Calculated properties

Within MS-PBEl, AuAg₂Sn₄ (C2/m) (remark: doubtful: it includes the strain energy of another functional's geometry) is found to have a ΔH_f of -0.10 eV per atom.
Within WC, the point defect Sb_Si in Co₃Si₂ (P3̄m1) (1 out of 12) (remark: doubtful: it includes the strain energy of another functional's geometry) is found to have a ΔE_sub of 2.77 eV.
a (110)-oriented RuPt surface (P4/nmm) (slab thickness = 5.7 Å) was studied in HSEsol (remark: doubtful), where its density of states N(E) averaged over approximately E_F ± 0.2 eV equals 0.706 states/eV per atom.
Within vdW-DF-cx, a nanosheet of Ge₂SeTe (R3m) (layer count 1) (remark: doubtful: it includes the strain energy of another functional's geometry) is found to have a ΔH_f of -0.04 eV per atom.
Within HSE12s, Mn substituting for Ti (site 2 of 2) in Ti3MoCo2Si3 (Amm2) (1 in 12) (remark: doubtful: the cells may be in different spin or electronic states, so their differences needn't come from the stated change) is found to have a density of states N(E) averaged over approximately E_F ± 0.4 eV of 0.298 states/eV per atom, a spin polarization near the Fermi level of 14.49 % and a net spin magnetic moment per cell of 12.93 μB.
The neutral point defect V_Mg (next to 10 Mg, 1 Si and 1 Zn) in Mg₁₄ZnSi (P6̄m2) (32-atom supercell, referenced to the pure elements) was studied in AM05 (remark: doubtful: it includes the strain energy of another functional's geometry), where its E_f equals 0.80 eV.
The neutral point defect V_Ra in RaThN₂ (P6₃/mmc) (32-atom supercell, referenced to the pure elements) was studied in DFT-PBEsol (remark: doubtful), where its E_f equals 2.98 eV.
Within DFT-HSE06, the (010) surface of Sr3NiAg (C2/m) (8.2 Å film) (remark: doubtful: it includes the strain energy of another functional's geometry) is found to have a surface formation energy of 0.49 J/m2.
a (101̄1)-oriented SrRu₂O₆ surface (P3̄1m) (slab thickness = 6.8 Å) was studied in DFT (LDA), where its EA equals 4.60 eV.
Within DFT-HSE06, Ba₂LaRuO₆ (P1̄) (remark: not the ground state) is found to have a calculated widest DOS gap near the Fermi level E_F of 2.230 eV, a calculated HOMO-LUMO energy gap ΔE_HL of 2.230 eV and a maximum spin magnetic moment on a single atom of 2.202 μB. In the lab, it shows an ordered moment of 1.96 μB (powder, for Ru, neutron diffraction).
a (010)-oriented HfZr₂Rh₂NiAl₃ surface (Amm2) (slab thickness = 18.2 Å) was studied in DFT-PBEsol, where its density of states N(E) averaged over approximately E_F ± 0.2 eV equals 0.712 states/eV per atom.
Within DFT-r2SCAN, a (112̄0)-oriented WCr₃Al₂C₂ surface (P3m1) (slab thickness = 4.3 Å) (remark: doubtful) is found to have a surface formation energy of 2.38 J/m2.